Calculated properties

Crystal & Space group & System & experiment & Method & Remark & Average volume per atom [Å³/atom] \\
\hline
hcp lutecium & - & - & volume = 29.50 Å³/atom (diffraction) & r²SCAN & - & 29.0 \\
double perovskite NbLaCa2O6 & - & - & - & GGA-PBEsol & - & 13.7 \\
AlGa2N2P & P3m1, trigonal & - & - & PET-MAD-S 1.6 (machine-learned potential) & - & 13.7 \\
SrNa2Se2 & P-3m1, trigonal & - & - & r²SCAN & - & 27.7 \\
HfLuN2 & R-3m, rhombohedral & - & - & PET-OMat-S (machine-learned potential) & - & 12.4 \\
CsCl-type RuV & - & - & volume = 13.50 Å³/atom (diffraction) & PET-OMat-S (machine-learned potential) & - & 13.6 \\
MgHf4TiNi6 & Imm2 & -0.5% biaxial strain in the (001) plane & - & r²SCAN & - & 15.1 \\
CrCuAl & I4mm & - & - & MACE-MPA-0 (machine-learned potential) & not the ground state; doubtful: it relaxed to a cell whose proportions differ from the given one's by over 8% & 12.8 \\
Al4CdCaGe2 & R-3m, rhombohedral & - & - & PET-OMat-S (machine-learned potential) & - & 21.9 \\
manganese metagermanate ilmenite & - & -0.5% biaxial strain in the (0001) plane & unstrained MnGeO3 (Pbca): volume = 12.20 Å³/atom (diffraction) & rigid-ion Morse (force field) & - & 10.5 \\
NiPd3Fe4 & I4/mmm, tetragonal & +0.8% biaxial strain in the (001) plane & - & GGA-PBEsol & - & 12.7 \\
BiAgSiSe4 & I-4, tetragonal & - & - & HSE06 & - & 28.1 \\
SnGe2Si3N8 & Pm, monoclinic & - & - & MACE-MPA-0 (machine-learned potential) & - & 12.2 \\
Pt7Nb6 & R-3m, rhombohedral & - & - & PET-OMat-S (machine-learned potential) & - & 17.0 \\
NiCuSn8 & C222 & - & - & PET-OMat-S (machine-learned potential) & - & 24.1 \\
Cr3FeCo4 & I4/mmm & +1.5% biaxial strain in the (001) plane & - & PET-OMat-S (machine-learned potential) & - & 11.1 \\
Pb4SSeTe2 & Imma & Imma order with 62% unlike pairs & - & HSE06 & - & 31.4 \\
Cu2NiTaTi & P4/nmm, tetragonal & -1.2% biaxial strain in the (110) plane & - & GGA-PBEsol & - & 13.2 \\
Zn5FeSc6 & Immm, orthorhombic & - & - & GGA-PBEsol & - & 17.4 \\
Rh6PdPt & Cmmm & - & - & r²SCAN & - & 14.0 \\
MnFePtNi & Pmmm & - & - & PET-OMat-S (machine-learned potential) & - & 12.9 \\
Ge4SSe3 & Pm, monoclinic & -1% uniaxial strain along [010] & - & LDA & doubtful: it relaxed to a cell whose proportions differ from the given one's by over 8% & 21.6 \\
Al5InAsSb5 & P3m1, trigonal & - & - & LDA & - & 28.6 \\
Zr3Ca4O10 & I4/mmm, tetragonal & - & - & GGA-PBEsol & - & 13.9 \\
Cu3Pt & Pmm2, orthorhombic & -1% uniaxial strain along [010] & - & GGA-PBEsol & - & 12.5 \\
AlGa7S8 & P3m1, trigonal & - & - & rVV10 & - & 22.4 \\
MoWY2Si2C & Cm, monoclinic & +2% uniaxial strain along [001] & - & r²SCAN & - & 17.7 \\
In7NAs6 & R3m, rhombohedral & -1.6% biaxial strain in the (0001) plane & - & r²SCAN & - & 26.0 \\
Zr2SrBaAs4O16 & C2/m, monoclinic & - & - & r²SCAN & - & 15.5 \\
Co3NbGe2 & P63/mmc, hexagonal & - & - & AM05 & - & 12.4 \\
Y4OTe5 & C2/m, monoclinic & - & - & GGA-PBEsol & - & 35.2 \\
Co2PtAl4 & Imm2 & - & - & EAM (force field) & doubtful: it relaxed to a cell whose proportions differ from the given one's by over 8% & 14.4 \\